Simulation summary

With revPBE, we obtain for monoclinic PbGe<sub>3</sub>Te<sub>4</sub> (space group No. 8) (remark: doubtful) a mean electron mass of 0.25 electron masses.
Calculations on a two-dimensional crystal of rhombohedral SnHgSeTe (space group No. 160) (number of layers: 4) with DFT (LDA) yield a density of states within about 0.2 eV of the Fermi level of 0.174 states/eV per atom.
With DFT-PBEsol, we obtain for a neutral oxygen vacancy defect (site 1 of 2) in rhombohedral ScBi<sub>2</sub>FeO<sub>6</sub> (space group No. 146) (30-atom simulation cell) (remark: not the ground state; doubtful: the moment doesn't fit the electron count, so bands are partly filled on this k-mesh) a net spin moment of the cell of 13.38 μB and a largest spin moment on one atom of 3.586 μB.
With DFT-PBE, we obtain for a B2 MgAg(110) slab (thickness t = 9.3 Å) a density of states within about 0.2 eV of the Fermi level of 0.314 states/eV per atom.
Calculations on phosphorus substituting for sulfur in a sheet of GeSSe (1 of 12 replaced) with DFT-PBEsol (remark: doubtful) yield a work function of 5.92 eV.
Calculations on the (111) surface of CoCu3 (space group Pm-3m) (4.1 Å film) with PW91 yield a net moment of 0.43 μB per atom.
Calculations on monoclinic Mg<sub>3</sub>Zn<sub>2</sub>O<sub>5</sub> (space group No. 12) with SevenNet-0 (machine-learned potential) yield an energy of formation of -2.18 eV per atom.
Calculations on a cubic Co(111) slab (space group No. 225) (thickness t = 12.2 Å) with DFT-PBE yield a mean distance to the nearest neighbour of 2.450 Å, a distance between the film's outermost nuclei of 10.10 Å and a shortest distance between two atoms of 2.439 Å.
Calculations on monoclinic MgCd<sub>5</sub>Te<sub>5</sub>Se (space group No. 8) with PET-OMat-S (machine-learned potential) yield a transverse speed of sound in a polycrystal of 1.599 km/s and an elastic Debye temperature of 163.6 K.
With r2SCAN+rVV10, we obtain for an orthorhombic Ta<sub>2</sub>NbSi<sub>6</sub>(001) slab (space group No. 21) (thickness t = 19.8 Å) (remark: doubtful: it includes the strain energy of another functional's geometry) a surface energy of 2.83 J/m².
Calculations on a neutral cesium vacancy defect (12-fold site) in tetragonal Cs<sub>3</sub>NbO<sub>8</sub> (space group No. 121) (48-atom simulation cell) with DFT-PBEsol yield a computed widest gap near the Fermi level of 2.785 eV and a computed gap between filled and empty levels of 0.000 eV.
With DFT-PBE, we obtain for a rhombohedral In<sub>4</sub>GaP<sub>5</sub>(11-20) slab (space group No. 160) (thickness t = 6.2 Å) a surface energy of 0.62 J/m².
With DFT-r2SCAN, we obtain for the (100) surface of chalcostibite CuSbS2 (space group Pnma) (12.0 Å film) a computed band gap of 0.31 eV. Measurements on CuSbS2 (Pnma) find an optical gap of 1.5 eV (surface oxidised to antimony oxide, optical measurements).
Calculations on a neutral indium vacancy defect (next to 8 Ta) in hexagonal Ta<sub>6</sub>In<sub>5</sub> (space group No. 194) (44-atom simulation cell) with DFT-PBE (remark: doubtful: the average over energy may be far from the value at the Fermi level itself, and can even change the other way) yield a density of states within about 0.4 eV of the Fermi level of 0.558 states/eV per atom.
With MACE-MPA-0 (machine-learned potential), we obtain for a neutral zinc vacancy defect (site 1 of 2) in hexagonal HgZn<sub>2</sub>S<sub>3</sub> (space group No. 186) (36-atom cell, μ<sub>i</sub> = μ<sub>i</sub>(pure element)) a defect formation energy of 3.38 eV.
Calculations on the (111) surface of Au (space group Fm-3m) (16.8 Å film) with DFT (LDA) yield a computed band gap of 0.00 eV. Measurements on bulk Au (Fm-3m) find a band gap of 0 eV (a metal, no gap).
With DFT-r2SCAN, we obtain for an orthorhombic ZrTi<sub>3</sub>O<sub>8</sub>(010) slab (space group No. 65) (thickness t = 9.8 Å) an ionization potential of 7.36 eV.
With DFT-PBE, we obtain for orthorhombic HfTiGe<sub>2</sub>Si<sub>2</sub> (space group No. 22) a lattice constant a of 5.043 Å, a lattice constant b of 8.627 Å, a lattice constant c of 8.914 Å, a density of 7.327 g/cm³, a mean distance to the nearest neighbour of 2.649 Å and a shortest distance between two atoms of 2.638 Å.
Calculations on a two-dimensional crystal of monoclinic SnGeSeTe (space group No. 6) (number of layers: 2) with HSE06@PBE yield a computed band gap of 1.03 eV.
Calculations on an orthorhombic ZrNiGe<sub>2</sub>(100) slab (space group No. 31) (thickness t = 3.9 Å) with DFT-PBE yield a density of states within about 0.2 eV of the Fermi level of 0.626 states/eV per atom.
With DFT-PBE, we obtain for bismuth substituting for tin in trigonal SnSi<sub>3</sub>Ge<sub>4</sub> (space group No. 156) (1 of 4 replaced) a density of states within about 0.4 eV of the Fermi level of 0.149 states/eV per atom.
With PET-OMat-S (machine-learned potential), we obtain for monoclinic Zn<sub>7</sub>CdS<sub>2</sub>Se<sub>2</sub>Te<sub>4</sub> (space group No. 6) a shear modulus (Hill average) of 22.42 GPa, a Young's modulus (Hill average) of 58.27 GPa, a highest zone-centre vibration of the computed cell of 275.8 cm⁻¹, an energy of mixing from Cd4SSeTe2 and Zn4SSeTe2 in the R3m structure of 6.483 meV/atom, a Poisson's ratio (Hill average) of 0.300 and a longitudinal speed of sound in a polycrystal of 3.915 km/s.
Calculations on Bi2O2Te (space group C2/m) with DFT-PBEsol yield a density of 9.648 g/cm³, a mean distance to the nearest neighbour of 2.548 Å and a mean distance from Te to its 20 nearest neighbours of 3.646 Å.
With PBE+D3(BJ), we obtain for monoclinic MgZnCl<sub>4</sub> (space group No. 12) a volume of 21.6 Å³ per atom.